Calculated properties

RuTi [Pm-3m, no. 221], lattice fixed to that of ZrRu / DFT (PBE) / density of states within about 0.2 eV of the Fermi energy: 0.287 states/eV per atom / mean Fermi speed: 5.663 10⁵ m/s / G_Hill: 62.47 GPa / E_VRH: 151.6 GPa / C11: 222.7 GPa / C12: 20.75 GPa
NbHf3O8 [Amm2, no. 38] / DFT (PBEsol) / ρ_calc: 9.802 g/cm³ / nearest-neighbor distance averaged over all atoms: 2.048 Å / a: 3.550 Å / b-axis lattice constant: 7.091 Å / lattice parameter c: 10.18 Å / average nearest-neighbor distance at the 4-coordinate Nb site: 2.034 Å
CoIrRuTa [Pmmm, no. 47] / MACE-MPA-0 (machine-learned potential) (remark: without LO-TO splitting) / highest-frequency Γ mode without LO–TO splitting: 196 1/cm
vacancy-ordered double perovskite PbCs2Cl6 / GLLB-SC / calculated Eg^dir: 3.081 eV
AuLiI4 [P2_1/c, no. 14] / LAK / calculated band gap Eg: 0.77 eV
rock-salt RbCl [Fm-3m] / GW (G0W0 from PBE) / calculated band gap Eg: 7.76 eV [observed: band gap = 8.5 eV]
Li2BrCl [Imma] / LAK (remark: doubtful: it includes the strain energy of another functional's geometry) / formation energy from the elements: -1.97 eV atom⁻¹
cubic perovskite CdCsCl3 / DFT-LDA / calculated band gap Eg: 1.57 eV [observed: CdCsCl3 (P63/mmc): optical gap = 4.75 eV (optical absorption)]
SnCdF6 [R-3, no. 148], +4.5% (0001) biaxial strain / PBE0 / calculated Eg^dir: 6.639 eV
PtSeTe [P3m1, no. 156] / PBE+D3(BJ) / V/N: 21.8 A^3/atom
MoNb [Cmmm, no. 65], at 8 gigapascals / MACE-MPA-0 (machine-learned potential) (remark: without LO-TO splitting) / highest-frequency Γ mode without LO–TO splitting: 253 1/cm
Ni2EuGe2 [I4/mmm, no. 139], -1.5% uniaxial strain parallel to [110] / SevenNet-l3i5 (machine-learned potential) / total energy per atom referenced to zero strain: 0.888 meV/atom / uniaxial normal stress (compression negative): -1.120 GPa